First-principles data

PbCu(SO4)(OH)2 [P21/m] by r2SCAN+U+rVV10 -> cell volume per atom 11 Å³ per atom [lab value: volume = 11.35 Å³/atom (diffraction)]
TaCuSi [Pnma] by r2SCAN -> mean Bader effective charge Q$_{B}$ of Ta 1.10 e, mean Bader effective charge Q$_{B}$ of Cu -0.44 e, mean Bader effective charge Q$_{B}$ of Si -0.66 e
La3Rh3Te4 [I-43d] by r2SCAN -> ε$_{1}$ at 633 nm 15, imaginary dielectric function ε$_{2}$(633 nm) 15
La$_{6}$Mg$_{5}$Al [Cmmm] by r2SCAN -> ⟨V$_{Bader}$⟩(La) 31.3 Å^3, ⟨V$_{Bader}$⟩(Mg) 28.8 Å^3, ⟨V$_{Bader}$⟩(Al) 37.3 Å^3
ordered TiNBr$_{0.5}$Cl$_{0.5}$ [Pmm2] by r2SCAN+rVV10 -> ⟨V$_{Bader}$⟩(Ti) 7.8 Å^3, ⟨V$_{Bader}$⟩(N) 13.4 Å^3, ⟨V$_{Bader}$⟩(Br) 32.9 Å^3, ⟨V$_{Bader}$⟩(Cl) 29.1 Å^3
Ba2CaPt4Sb3 [P-4m2] by r2SCAN+rVV10 -> unscreened plasma frequency 3.48 eV, r.m.s. Fermi speed 5.05 ×10⁵ m/s, product of electrical resistivity ρ and carrier mean free path λ 22.1 ×10⁻¹⁶ Ω m², smallest intraband plasma frequency 2.88 eV, largest principal plasma frequency 3.74 eV, resistivity–mean free path product along the best axis 17.4 ×10⁻¹⁶ Ω m²
Ba$_{4}$IrSn [C2/c] by r2SCAN -> density of electronic states at ε$_{F}$ 0.40 per eV per atom
Ti$_{2}$MoIr [P4/mmm] by r2SCAN -> ⟨V$_{Bader}$⟩(Ti) 9.4 Å^3, ⟨V$_{Bader}$⟩(Mo) 18.7 Å^3, ⟨V$_{Bader}$⟩(Ir) 22.8 Å^3